compound & space group & system & functional & remark & result & experiment \\
\hline
VO$_{2}$Br & #123 & - & DFT-PBE & - & mass density 3.949 g/cc; mean NN distance 2.011 Å; a-axis length 3.645 Å; lattice parameter c 5.153 Å; ⟨d$_{NN}$⟩ (V site, 4-fold coordination) 1.823 Å & - \\
strontium calcium zirconium oxide (SrCaZr$_{2}$O$_{6}$) & #121 & under uniaxial strain of -1% in the [001] direction & DFT-PBEsol & - & a-axis length 5.693 Å; lattice parameter c 8.205 Å; mass density 5.072 g/cc; mean NN distance 2.160 Å; shortest center-to-vertex distance in the O coordination polyhedron 2.051 Å; d$_{max}$ from O to its first coordination shell 2.091 Å & - \\
Ba2ZrTaO6 & P4/mmm & +2% uniaxial strain along [100] & LAK & - & calculated bandgap 0.00 eV & - \\
ordered Nb$_{0.5}$Ta$_{0.5}$ & #221 & - & PET-OMat-S (machine-learned potential) & - & bulk elastic modulus 177 GPa & - \\
ordered InSe$_{0.5}$S$_{0.5}$ & #187 & under uniaxial strain of -1% in the [11$\bar{2}$0] direction & PBE+D3(BJ) & doubtful: the differences between the cells may be largely numerical noise or rounding & hole eff. mass (directional harmonic avg.) 0.193 m_0 & - \\
ordered Ga$_{0.5}$Al$_{0.5}$As & #156 & - & GFN1-xTB (tight binding) & - & V/N 22.8 Å^3/atom & - \\
ordered Hf$_{0.25}$Ti$_{0.75}$O$_{2}$ & #115 & - & AM05 & - & calculated lowest direct bandgap 2.337 eV & - \\
gallium scandium nitride (Ga$_{5}$ScN$_{6}$) & #146 & constrained to the Ga$_{5}$AlN$_{6}$ lattice & AM05 & - & calculated bandgap 2.74 eV & - \\
HfSiO$_{4}$ & #216 & - & MACE-MPA-0 (machine-learned potential) & - & V/N 23.4 Å^3/atom & HfSiO4 (I41/amd): volume = 10.73 Å³/atom (diffraction) \\
Hg2ZnS2Se & P3m1 & - & PET-OMAD-S (machine-learned potential) & - & lowest optical phonon frequency at Γ (imaginary shown as negative) 21.91 cm-1 & - \\
Ga3Al2As4P & R3m & - & r2SCAN+D4 & - & calculated lowest direct bandgap 1.448 eV & - \\
Sr$_{2}$Cu$_{3}$O$_{4}$I$_{2}$ & #139 & - & DFT-PBE & doubtful: it includes the strain energy of another functional's geometry & ΔH$_{f}$ -1.31 eV per atom & - \\
cesium manganese iodide (CsMnI$_{3}$) & #194 & -3.6% biaxial (0001) strain at constant perpendicular cell length & DFT-PBE & - & largest local magnetic moment (spin contribution) 4.205 μ_B; strain energy 10.47 meV per atom; ⟨σ$_{∥}$⟩ (tension positive) -1.181 GPa & unstrained CsMnI3 (P63/mmc): ordered moment = 3.7 μB (powder, for Mn, neutron diffraction) \\
ordered In$_{0.75}$Ga$_{0.25}$Se & #156 & +2% isotropic strain within the (0001) plane & PBE+D3(BJ) & - & V/N 29.0 Å^3/atom & - \\
yttrium indium nitride (YIn$_{4}$N$_{5}$) & #71 & constrained to the YSc$_{4}$N$_{5}$ lattice & DFT-PBE & - & mean NN distance 2.277 Å; ⟨d$_{NN}$⟩ (In site, 6-fold coordination) 2.293 Å & - \\
gallium oxide (Ga$_{2}$O$_{3}$) & #60 & - & HSE06@PBE & - & calculated lowest direct bandgap 4.283 eV & Ga2O3 (β, C2/m): smallest direct gap = 4.9 eV (ARPES) \\
FePtNi2 & Pmm2 & -4.5% biaxial strain in the (001) plane, other dimensions held & DFT-PBE & - & magnetization M 1.14 μB per atom & - \\
cubic Sr2NiWO6 & Fm-3m & -2.4% biaxial strain in the (111) plane & DFT-PBEsol & - & V/N 11.7 Å^3/atom & unstrained Sr2NiWO6 (I4/m): volume = 12.22 Å³/atom (diffraction) \\
Ba$_{2}$SrZr$_{2}$SnO$_{9}$ & #156 & -1% isotropic strain within the (0001) plane & PBE0@PBE & - & calculated bandgap 6.48 eV & - \\
quartz (SiO$_{2}$) & #154 & under uniaxial strain of +3% in the [1$\bar{1}$00] direction & WC & - & calculated lowest direct bandgap 6.009 eV & unstrained SiO2 (P42/mnm): optical gap = 8.75 eV (single crystal, 290 K, optical absorption threshold) \\
TaReSe$_{3}$Te & #156 & at 1.5 GPa & PBE+D3(BJ) & - & relative volume variation -3.333 % & - \\
lithium sodium sulfide (LiNa$_{5}$S$_{6}$) & #38 & - & HSE06@PBE & - & calculated lowest direct bandgap 2.821 eV & - \\
Cd7S6Se & R3m & - & PW91 & - & ΔH$_{f}$ -0.67 eV per atom & - \\
ordered Sn$_{0.5}$Si$_{0.5}$O$_{2}$ & #65 & - & revPBE & doubtful: it includes the strain energy of another functional's geometry & ΔH$_{f}$ -1.79 eV per atom & - \\